Calculated properties

compound & symmetry & case & functional & remark & result & experiment \\
\hline
La3Cu5 & R-3m & - & r²SCAN & - & density 6.88 g cm⁻³; E_hull (compound itself excluded from the hull) 8 meV atom⁻¹; crystal binding energy relative to isolated atoms 4.09 eV per atom; density of states at the Fermi level 0.66 per eV per atom & - \\
Ba2SnB6O12(0001) surface & R-3 & - & HSE06, with the vacuum from r2SCAN & - & ionisation potential at the HSE06 level 5.14 eV; depth of the HSE06 conduction band minimum below the vacuum level 0.66 eV & - \\
Rb3GdSc2O6 & P6322 & - & HSE & - & calculated bandgap 5.0 eV & - \\
Sc2Hf3Ir3Cu2Sn2Sb3 & Imm2 & (101) surface & r²SCAN & may be polar & specific surface energy 1.7 J m⁻² & - \\
CuFeS2 & I-42d & - & r²SCAN & - & cell volume per atom 18 Å^3/atom & volume 18.22 Å³/atom (diffraction) \\
TaNi2Pd & P4mm & - & r²SCAN & - & total magnetic moment per atom 0.0 Bohr magnetons per atom & - \\
ScHfB3(0 1 0) surface & Cmcm & - & r²SCAN & - & specific surface energy 1.9 J m⁻² & - \\
CaLuYO4 & Pnma & - & PBEsol ΔSCF, scaled to measurement & - & est. first 4f-to-5d transition energy of Ce(III) in absorption 2.40 eV & - \\
rock-salt CaO & Fm-3m & - & TDDFT on the F centre (PBE0, in an embedded cluster) & - & TDDFT mean energy of the F-centre absorption band 3.79 eV; TDDFT transition energy of the lowest F-center sub-band 3.79 eV; F-centre absorption band splitting by time-dependent density functional theory 0.00 eV & - \\
tetragonal scheelite BiVO4 & - & - & r2SCAN+U & - & G-modulus 47 GPa; elastic modulus 126 GPa & - \\
HfTiCN & R3m & - & GGA-PBEsol & - & density 9.74 g cm⁻³; E_hull (compound itself excluded from the hull) 54 meV atom⁻¹; density of states at the Fermi level 0.31 per eV per atom & - \\
Cu23O12 & P222 & - & r²SCAN & the magnetic order is undecided & max. atomic moment 0.31 μ_B; volume magnetization μ0M 0.02 T; magnitude of the spin polarization at the Fermi level 52 %; energy by which FM order is favored over the best competing order 1 meV per magnetic atom & - \\
LiAlCr2V2O8 & Imm2 & ion: O, by: vacancy, directions: 1 & r2SCAN+U (on a learned potential's structures, which DFT didn't relax again where its forces were small, with any size correction from that potential's own relaxations) & here with no correction for the supercell's size & activation energy for oxygen migration by the vacancy mechanism along the most favourable path 2.80 eV & - \\
Bi3TaO7 & C2221 & - & HSE & - & cell volume per atom 15 Å^3/atom & - \\
Th2CdZnAs2N2 & P4/nmm & - & HSE & - & calculated bandgap 0.9 eV & - \\
La2O & P4/mmm & - & r²SCAN & - & bulk modulus 74 GPa & - \\
Al2Cr4O9(01-12) surface & P321 & - & r²SCAN & - & specific surface energy 1.7 J m⁻² & - \\
B1 LaS(1 0 0) surface & - & - & r2SCAN+rVV10 & - & work function 2.1 eV & LaS (phase not stated): work function 3.73 eV (1500 K, thermionic emission) \\
Cs8Li4Ga3AlAs8 & C2 & - & HSE06+D3 & - & calculated minimum direct band gap 1.48 eV; calculated SOC-corrected band gap 1.34 eV; density 5.03 g cm⁻³; E_hull (compound itself excluded from the hull) 13 meV atom⁻¹ & - \\
BiGaSe3(0 1 0) surface & Ama2 & - & r2SCAN+rVV10 & - & electron affinity Eea calculated with a semilocal XC functional 4.53 eV; semilocal IP 6.04 eV & - \\
LaSiO3(1 0 -4) surface & P21/c & - & r²SCAN & - & specific surface energy 1.0 J m⁻² & - \\
Li3SrAlO4 & P-1 & - & r2SCAN+rVV10 & - & total magnetic moment per atom 0.0 Bohr magnetons per atom & - \\
CrMoO4 & P-421m & - & r2SCAN+U & - & ΔG(*OH) 0.72 eV; O₂ evolution overvoltage 0.31 V; ΔG_O* − ΔG_OH* 1.54 eV; abs(ΔG_O* − ΔG_OH* − 1.6 eV) 0.06 eV & - \\
L1₂-ordered Pd3Ag(2 2 1) surface & - & - & r²SCAN & - & work function 4.8 eV & - \\
TlIn30TcO32 & P4mm & - & r²SCAN & - & bulk modulus 93 GPa & - \\
SrLaAlO4(1 0 0) surface & I4mm & - & r²SCAN & - & specific surface energy 1.4 J m⁻² & - \\
Ba4Nd4Cd4HF & I-4 & - & r2SCAN+rVV10 & 4f moments left out; the magnetic order is undecided & magnitude of the spin polarization at the Fermi level 11 % & - \\
CsRu4Si2As2 & P4/mmm & - & r²SCAN & - & density 7.21 g cm⁻³; crystal binding energy relative to isolated atoms 4.99 eV per atom; density of states at the Fermi level 0.804 per eV per atom & - \\
NaBiTeS & F-43m & - & r2SCAN+rVV10 & - & G-modulus 25 GPa; elastic modulus 61 GPa & - \\
YAl7Cr8Sb8O48 & Cmm2 & - & r2SCAN+U & - & G-modulus 107 GPa; elastic modulus 278 GPa & - \\
DyUO4(1 1 1) surface & Fd-3m & - & r²SCAN & may be polar & specific surface energy 1.0 J m⁻² & - \\
WNi6Sn(0001) surface & P-3m1 & - & RPBE & on (0001), next to Ni & ETS for H2 dissociation in RPBE 0.24 eV; final-state energy EFS for H2 dissociation (adjacent fragments, RPBE) -0.67 eV & - \\